Compound	Symmetry	Case	Functional	Result	lab value
tetragonal Zr₄V₅	#139	-	r2SCAN meta-GGA	near-Fermi-level density of states (DOS, window half-width ≈ 0.2 eV) 1.119 states/eV per atom; spin polarization around the Fermi energy -26.03 %; largest on-site spin moment 2.046 μ_B	-
orthorhombic Ti₂Pb₃	#43	on the lattice of Ti2In3	r2SCAN meta-GGA	calculated energy band gap 0.00 eV	-
alpha-carbon tetrafluoride	-	-	HSE06+D3	calculated energy band gap 11.81 eV	-
monoclinic Y₂GaAlN₄	#12	-	TASK	reciprocal of the direction-averaged inverse hole effective mass 0.600 m_0	-
cubic Cd₃SbI₃	#221	-	optB88-vdW	bulk modulus B_0 37 GPa	-
cubic CdSnBi₂	#225	at 6 GPa	DFT (PBEsol)	near-Fermi-level density of states (DOS, window half-width ≈ 0.2 eV) 0.556 states/eV per atom; mean Fermi velocity ⟨v_F⟩ 9.163 10⁵ m/s	-
cubic Ba₂TlSbO₆	#225	-1.5% biaxial strain in the (001) plane	HSE06 hybrid DFT	cell volume per atom 14.6 A^3/atom	-
tetragonal AlPd₆Te	#123	-	r2SCAN meta-GGA	mass density 10.55 g/cc; mean NN distance 2.744 angstrom; lattice constant a 3.966 angstrom; unit cell dimension c 7.936 angstrom; average distance from the Al site to its 12 nearest neighbors 2.751 angstrom	-
trigonal KOsAlH₆	#149	-	DFT (PBEsol)	bulk modulus B_0 49 GPa	-
Ge2SSe	Pmn21	-	GW (G0W0@PBE)	calculated lowest direct band-gap energy E_dir 1.433 eV	Ge2SSe (alloy, Pnma): smallest direct gap 1.38 eV (polarised absorption and photoreflectance)
orthorhombic TiCr₂NbO₈	#21	-	HSE06 hybrid DFT	calculated energy band gap 0.00 eV	-
SrCuMnGe2	I-4m2	+3% uniaxial strain along [001]	PBEsol+SOC	magnetization M 0.65 μB/atom	-